Computed values

With r2SCAN meta-GGA, we obtain for Sr3AlO4F [I4/mcm, #140] a total magnetic moment per atom of 0.00 μ_B/atom. With r2SCAN+rVV10, we obtain for Na4Hg3O4 [P4/mmm, #123] a mass density of 7.02 g/cm^3, an energy relative to competing phases of 25 meV/atom and a cohesive energy of the solid of 2.75 eV atom⁻¹. Calculations on KCoH3 [P63/mmc] with r2SCAN meta-GGA (remark: the magnetic order is undecided) yield a total magnetic moment per atom of 0.00 μ_B/atom. Calculations on EuYClF4 [P4/nmm] with r2SCAN meta-GGA yield a mass density of 4.78 g/cm^3, an energy relative to competing phases of 58 meV/atom and a cohesive energy of the solid of 5.59 eV atom⁻¹. Calculations on LuNbO4 [P2/c, #13] with r2SCANh yield an atomic volume of 11.7 Å3/atom. With DFT (PBEsol), we obtain for Sm4Tl3Si2 [Cmmm] a f-electron excitation energy to the unoccupied bands in the Hubbard-I approximation of 5.5 eV. Calculations on NaCuSe [P6_3/mmc, #194] with r2SCAN meta-GGA yield a calculated bandgap of 0.49 eV. Calculations on TmMg3TlPb3 [R-3m, #166] with r2SCAN meta-GGA yield a mass density of 8.48 g/cm^3, an energy relative to competing phases of 60 meV/atom and a N(E_F) of 0.32 per eV per atom. With r2SCAN meta-GGA, we obtain for CsAlF4 [P-62m, #189] a shear modulus μ of 24 GPa and a Young's modulus (Y) of 61 GPa. Calculations on (SOCl2)(POCl3) [P2_1, #4] with r2SCAN+D4 yield an atomic volume of 25.2 Å3/atom. With DFT (PBE), we obtain for LaWBO6 [P21] a mass density of 6.03 g/cm^3, an energy relative to competing phases of 11 meV/atom and a cohesive energy of the solid of 6.87 eV atom⁻¹. With r2SCAN+rVV10, we obtain for KI7O18 [P3, #143] a total magnetic moment per atom of 0.00 μ_B/atom. With PBE0, we obtain for KPO2F2 [Pnma, #62] a calculated minimum direct band gap of 8.02 eV, a mass density of 2.35 g/cm^3 and an energy relative to competing phases of 6 meV/atom. Calculations on CsBaAlF6 [F-43m] with HSE06 hybrid DFT yield a calculated bandgap of 9.34 eV. With r2SCAN+U, we obtain for Fe2Cr3O12 [Pbcn, #60] a mass density of 3.06 g/cm^3 and an energy relative to competing phases of -26 meV/atom. With DFT (PBE), we obtain for NaYBr4 [P2/m] a formation energy per atom of -1.79 eV atom⁻¹. Calculations on GdZnPO [R-3m, #166] with HSE06 hybrid DFT yield a formation energy per atom of -1.96 eV atom⁻¹. Calculations on Na2PdTe2 [Immm] with HSE06 hybrid DFT yield a total magnetic moment per atom of 0.00 μ_B/atom. Experiment gives FeAs (MnP type, Pnma) an ordered moment of 0.51 μB (for Fe, double-helix order). With r2SCAN meta-GGA, we obtain for FeAs [P6_3/mmc, #194] a largest local moment of 2.51 Bohr magnetons, a magnetization of 0.00 T, an absolute spin polarisation at the Fermi level of 0.0 % and a ferromagnetic stabilization energy relative to the lowest competing magnetic order of -63 meV per magnetic atom. With r2SCAN+rVV10, we obtain for LiH6AsO6 [Pc, #7] a mass density of 3.10 g/cm^3, an energy relative to competing phases of -6 meV/atom and a cohesive energy of the solid of 3.88 eV atom⁻¹. With r2SCAN+rVV10, we obtain for MnGeI [P-3m1, #164] a mass density of 5.59 g/cm^3, an energy relative to competing phases of 224 meV/atom, a cohesive energy of the solid of 3.23 eV atom⁻¹ and a N(E_F) of 0.09 per eV per atom. With HSEsol, we obtain for BaSrO2 [P-6m2] an atomic volume of 18.0 Å3/atom. Measurements on Rb2Se (Fm-3m) find a density of 3.22 g/cm³. With r2SCANh, we obtain for antifluorite Rb2Se a calculated minimum direct band gap of 3.03 eV, a mass density of 3.19 g/cm^3 and an energy relative to competing phases of -181 meV/atom. With r2SCAN+rVV10, we obtain for CaGa2O4 [Pmmn] a mass density of 4.96 g/cm^3, an energy relative to competing phases of 29 meV/atom and a cohesive energy of the solid of 5.31 eV atom⁻¹. With r2SCAN meta-GGA, we obtain for Nb2C2H [P6_3/mmc, #194] a total magnetic moment per atom of 0.00 μ_B/atom. With a fit to the RPA's screening (on r2SCAN's bands), we obtain for Cs3Bi [Fm-3m, #225] an inverse range of the dielectric screening of 1.05 Å⁻¹. With r2SCAN+U+rVV10, we obtain for RbNiWCl6 [P222_1, #17] an atomic volume of 27.6 Å3/atom. With r2SCAN meta-GGA, we obtain for BiXeBr3 [Cmc21] a total magnetic moment per atom of 0.00 μ_B/atom. In the lab, BaCuBi (P63/mmc) shows a volume of 30.43 Å³/atom (diffraction). With r2SCAN meta-GGA, we obtain for BaCuBi [P6_3/mmc, #194] an atomic volume of 30.9 Å3/atom. Calculations on Ba2AcBiO6 [Fm-3m, #225] with r2SCAN meta-GGA yield an atomic volume of 18.1 Å3/atom. Calculations on MnP2O6 [Ibam, #72] with r2SCAN+rVV10 yield a formation energy per atom of -2.28 eV atom⁻¹. Measurements on SrNb2O6 (monoclinic, P21/c) find a density of 5.11 g/cm³ (298 K). Calculations on SrNb2O6 [P-31m] with r2SCAN meta-GGA yield a mass density of 4.73 g/cm^3 and a cohesive energy of the solid of 6.62 eV atom⁻¹.